DFT results

formula; space group; functional; remark; result; measured
cotunnite (PbCl₂); Pnma; LDA; -; mean atomic volume 24.2 A^3/atom; volume 25.91 Å³/atom (diffraction)
Tl6SeI4; P4/mnc; BEEF-vdW; -; "lattice parameter a 9.772 Å; c lattice constant 10.183 Å"; a = 9.18, c = 9.68 Å
hexagonal perovskite Ba₅Ta₄O₁₅; -; r²SCAN; -; "lattice parameter a 5.800 Å; c lattice constant 11.849 Å"; a = 5.776, c = 11.82 Å (5H)
A15 Mo₃Al; Pm3̄n; PBEsol; -; formation energy -0.24 eV atom⁻¹; -
RhAs3; Im-3; optB88-vdW; -; "C33 220 GPa; C44 68.8 GPa; C66 68.8 GPa"; -
KInS₂; C2/c; PBE; -; mean atomic volume 29.3 A^3/atom; volume 27.91 Å³/atom (diffraction)
L12 ScRh₃; -; vdW-DF2; -; formation energy -0.69 eV atom⁻¹; formation enthalpy -206.8 kJ/mol (powder, direct synthesis calorimetry)
L12 YPd₃; -; MS2; -; lattice parameter a 4.075 Å; a = 4.074 Å (AuCu3 I type (L1_2))
zincblende CdSe; -; revTPSS; -; formation energy -0.56 eV atom⁻¹; CdSe (hexagonal, P63mc): formation enthalpy -0.705 eV/atom
Ti₃GeC₂; P6₃/mmc; revTPSS; -; formation energy -0.98 eV atom⁻¹; -
CaF₂; Fm3̄m; PBEsol, at 300 K with vibrations, on the crystal relaxed again in that; -; mean atomic volume 13.6 A^3/atom; volume 13.50 Å³/atom (100 K, diffraction)
ZnMn2O4; I41/amd; r2SCAN0; without LO-TO splitting; ω_max(Γ) 716 cm⁻¹; highest zone-centre phonon 679 cm⁻¹ (tetragonal spinel, ceramic, 300 K, micro-Raman scattering)